compound	symmetry	case	theory	result	experiment
NiTi martensite	-	at a (010) biaxial strain of -1.5%	DFT (PBE)	unit-cell parameter a 2.883 Å; b lattice parameter 4.086 Å; length of lattice vector c 4.849 Å	NiTi (P21/m): a = 2.885, b = 4.12, c = 4.622 Å (powder, X-ray diffraction, on the paper's own axes)
ordered Mg<sub>0.2</sub>Zn<sub>0.8</sub>O	R3m	-	DFT (PBEsol)	unit-cell parameter a 3.228 Å; length of lattice vector c 39.39 Å	-
MgZn<sub>2</sub>O<sub>3</sub>	R3	Al substituting for Zn (site 2 of 2), sublattice concentration 1/8	r2SCAN meta-GGA	unit-cell parameter a 5.637 Å; length of lattice vector c 15.51 Å; average bond length at the dopant site (4 nearest neighbors) 1.795 Å; lattice volume change on a per-atom basis 0.090 %	-
NaLiCr2O4	P-1	-	DFT (PBE)	unit-cell parameter a 2.932 Å; b lattice parameter 5.147 Å; length of lattice vector c 5.408 Å	-
YMnSi	P4/nmm	-	DFT (PBEsol)	unit-cell parameter a 3.876 Å; length of lattice vector c 7.082 Å; mass per unit volume 5.367 g cm⁻³; avg. NN distance r<sub>NN</sub> 2.564 Å; closest atom–atom distance 2.399 Å	a = 3.97, c = 7.15 Å (powder)
Ge<sub>2</sub>SiC	P3m1	-	DFT (PBEsol)	unit-cell parameter a 3.495 Å; length of lattice vector c 12.05 Å	-
CdZnW2O8	P2	V substituting for W (6-fold site), 1 in 4	DFT (PBEsol)	unit-cell parameter a 4.781 Å; b lattice parameter 5.802 Å; length of lattice vector c 4.992 Å; average bond length at the dopant site (6 nearest neighbors) 1.908 Å; lattice volume change on a per-atom basis -2.118 %	-
HfTiN	Cmmm	Pb substituting for Hf, Pb doping level: 12.5%	r2SCAN meta-GGA	unit-cell parameter a 6.938 Å; b lattice parameter 7.709 Å; length of lattice vector c 3.155 Å; average bond length at the dopant site (3 nearest neighbors) 2.525 Å; lattice volume change on a per-atom basis 2.000 %	-
HfZrTi<sub>2</sub>O<sub>8</sub>	Pm	N substituting for O (site 3 of 8), sublattice concentration 1/16	DFT (PBE)	unit-cell parameter a 6.294 Å; b lattice parameter 3.904 Å; length of lattice vector c 9.361 Å; average bond length at the dopant site (2 nearest neighbors) 1.974 Å; lattice volume change on a per-atom basis 0.895 %	-
Fe<sub>2</sub>OSe	Cmmm	Cl substituting for O, sublattice concentration 1/8	DFT (PBEsol)	unit-cell parameter a 5.628 Å; b lattice parameter 5.538 Å; length of lattice vector c 3.459 Å; average bond length at the dopant site (4 nearest neighbors) 2.248 Å; lattice volume change on a per-atom basis 2.253 %	-
ordered Sn<sub>0.2</sub>Si<sub>0.8</sub>C	P3m1	Ge substituting for Si (site 3 of 4), sublattice concentration 1/12	DFT (PBEsol)	unit-cell parameter a 3.185 Å; length of lattice vector c 13.10 Å; average bond length at the dopant site (4 nearest neighbors) 1.996 Å; lattice volume change on a per-atom basis 0.912 %	-
Bi3SbTe6	Pm	-	PBE+D3(BJ)	unit-cell parameter a 7.551 Å; b lattice parameter 4.355 Å; length of lattice vector c 10.38 Å; mass per unit volume 7.590 g cm⁻³; avg. NN distance r<sub>NN</sub> 3.066 Å; interaxial angle β in the conventional cell 104.0 °	-
titanium(II) sulfide	-	slab cut parallel to the (10-10) plane, thickness ≈ 8 Å	DFT (PBE)	unit-cell parameter a 3.257 Å; b lattice parameter 6.468 Å; avg. NN distance r<sub>NN</sub> 2.399 Å; thickness between the outermost atoms 7.542 Å	-
ordered Hf<sub>0.5</sub>Ti<sub>0.5</sub>Si	P2<sub>1</sub>/m	Sc substituting for Hf, 25% Sc-doped, at a (001) biaxial strain of -0.8% (ordered structure's axes)	DFT (PBEsol)	unit-cell parameter a 5.057 Å; b lattice parameter 3.655 Å; length of lattice vector c 6.757 Å; average bond length at the dopant site (7 nearest neighbors) 2.687 Å; lattice volume change on a per-atom basis 0.539 %	-
Cu<sub>2</sub>InGaO<sub>4</sub>	P-3m1	-	DFT (PBE)	unit-cell parameter a 3.177 Å; length of lattice vector c 11.65 Å	-
fcc copper	-	-	DFT (PBEsol)	unit-cell parameter a 3.567 Å; avg. NN distance r<sub>NN</sub> 2.522 Å; average nearest-neighbor distance around Cu (CN = 12) 2.522 Å	a = 3.61 Å (fcc, 298 K)
Ag<sub>3</sub>CuI<sub>4</sub>	P-43m	-	DFT (PBE)	unit-cell parameter a 6.488 Å	-
zinc-blende gallium(III) phosphide	F-43m	Cd substituting for Ga, sublattice concentration 1/16	DFT (PBEsol)	unit-cell parameter a 5.458 Å; average bond length at the dopant site (4 nearest neighbors) 2.485 Å; lattice volume change on a per-atom basis 1.174 %	-
Cd2ZnTe3	P3m1	-	DFT (PBEsol)	unit-cell parameter a 4.472 Å; length of lattice vector c 11.01 Å; mass per unit volume 5.860 g cm⁻³; avg. NN distance r<sub>NN</sub> 2.712 Å; closest atom–atom distance 2.625 Å	-
AgCu<sub>2</sub>Sn<sub>2</sub>	C2/m	-	DFT (PBEsol)	unit-cell parameter a 8.753 Å; b lattice parameter 3.333 Å; length of lattice vector c 6.858 Å; mass per unit volume 8.888 g cm⁻³; avg. NN distance r<sub>NN</sub> 2.638 Å; interaxial angle β in the conventional cell 118.1 °	-
β-cristobalite silicon dioxide	I-42d	at a (001) biaxial strain of +1%	DFT (PBE)	unit-cell parameter a 5.092 Å; length of lattice vector c 7.358 Å	unstrained SiO2 (β-cristobalite, I-42d): a = 5.07, c = 7.17 Å
GaAlO<sub>3</sub>	R32	Zn substituting for Al, Zn doping level: 25%	r2SCAN meta-GGA	unit-cell parameter a 4.918 Å; length of lattice vector c 13.36 Å; average bond length at the dopant site (6 nearest neighbors) 2.055 Å; lattice volume change on a per-atom basis 2.568 %	-
eitelite Na<sub>2</sub>MgC<sub>2</sub>O<sub>6</sub>	-	Pb substituting for Na, sublattice concentration 1/8	r2SCAN meta-GGA	unit-cell parameter a 4.995 Å; length of lattice vector c 16.31 Å; average bond length at the dopant site (6 nearest neighbors) 2.615 Å; lattice volume change on a per-atom basis 3.824 %	-
HfTiV<sub>2</sub>O<sub>8</sub>	Immm	N substituting for O (next to 1 Ti and 2 V), N doping level: 4.17%	DFT (PBEsol)	unit-cell parameter a 5.948 Å; b lattice parameter 6.453 Å; length of lattice vector c 6.733 Å; average bond length at the dopant site (3 nearest neighbors) 1.988 Å; lattice volume change on a per-atom basis 2.164 %	-
InGaSSe	Cm	-	PBE+D3(BJ)	unit-cell parameter a 16.18 Å; b lattice parameter 3.803 Å; length of lattice vector c 6.617 Å; mass per unit volume 4.867 g cm⁻³; avg. NN distance r<sub>NN</sub> 2.455 Å; interaxial angle β in the conventional cell 97.88 °	-
α-silicon nitride	-	-	DFT-LDA	unit-cell parameter a 7.738 Å; length of lattice vector c 5.608 Å	a = 7.75, c = 5.618 Å (α)
GeYSbTe<sub>4</sub>	-	As substituting for Te (next to 3 Ge and 3 Sb) in a sheet, sublattice concentration 1/16	DFT (PBE)	unit-cell parameter a 4.306 Å; thickness between the outermost atoms 10.80 Å; average bond length at the dopant site (6 nearest neighbors) 2.933 Å; relative change in area per atom -1.149 %	-
rhombohedral Al2GaInO6	R3	Si atom occupying an In lattice site (Si(In)), 1 in every 4 substituted	DFT (PBE)	unit-cell parameter a 5.038 Å; length of lattice vector c 13.48 Å; average bond length at the dopant site (6 nearest neighbors) 1.875 Å; lattice volume change on a per-atom basis -1.297 %	-
GaAl<sub>5</sub>N<sub>6</sub>	P3m1	Si substituting for Al (site 3 of 5), Si doping level: 5%	DFT (PBEsol)	unit-cell parameter a 3.126 Å; length of lattice vector c 15.08 Å; average bond length at the dopant site (4 nearest neighbors) 1.787 Å; lattice volume change on a per-atom basis 0.069 %	-
SnSb2Te4	R-3m	-	rev-vdW-DF2	unit-cell parameter a 4.370 Å; length of lattice vector c 41.44 Å; mass per unit volume 6.342 g cm⁻³; avg. NN distance r<sub>NN</sub> 3.084 Å; mean spacing of neighbouring layers 13.81 Å	a = 4.31, c = 41.7 Å (hR7, electron diffraction), density = 6.493 g/cm³ (trigonal, calculated from lattice parameters)
1:2 ordered perovskite barium magnesium niobate	-	Ti substituting for Nb, Ti doping level: 16.7%	r2SCAN meta-GGA	unit-cell parameter a 5.773 Å; length of lattice vector c 7.086 Å; average bond length at the dopant site (6 nearest neighbors) 2.009 Å; lattice volume change on a per-atom basis -0.444 %	-
CdI2-type hafnium diselenide	-	-	PBE+D3(BJ)	unit-cell parameter a 3.719 Å; length of lattice vector c 6.086 Å	a = 3.744 Å (CdI2 type)